First-principles data

We ran B1WC on Zr3S2Se4 [R3] (at 1 GPa) and found that its calculated smallest direct gap is 1.938 eV.

We ran HSEsol on Sn3HfS3Se5 [P3m1] and found that its calculated smallest direct gap is 1.481 eV.

When MgZn3S2Te2 [R3m] (on the lattice of CdZn3S2Te2) is calculated with DFT-HSE06, the calculated smallest direct gap is 1.393 eV.

When Ga3In4N7 [R3m] is calculated with DFT-HSE06, the calculated smallest direct gap is 1.044 eV.

When CdAg2SiSSe3 [Cm] (-1% biaxial strain in the (001) plane) is calculated with r2SCAN+rVV10, the calculated smallest direct gap is 0.994 eV.

We ran DFT-HSE06 on Cd3S2Te [P3m1] and found that its calculated smallest direct gap is 0.759 eV.

We ran GW (G₀W₀@r2SCAN) on AlAuScLi [F-43m] (on the lattice of LiScAuGa) and found that its calculated smallest direct gap is 1.519 eV.

When HgSiF6 [R-3] is calculated with r2SCANh+SOC, the calculated smallest direct gap is 4.999 eV.

When Al2AsSb [Pmn21] is calculated with WC, the calculated smallest direct gap is 0.840 eV.

When TiHfPb2O6 [Imm2] is calculated with MS0, the calculated smallest direct gap is 2.175 eV.

When unstrained Cu2SiS3 (Cc) is measured, the band gap is 2.56 eV (powder). When Cu2SiS3 [Cmc21] (-3% biaxial strain in the (001) plane) is calculated with TASK, the calculated smallest direct gap is 1.932 eV.

We ran revPBE0 on Zn3Mg3S2Se4 [Cm] (+2% uniaxial strain along [010], other dimensions held) and found that its calculated smallest direct gap is 3.699 eV.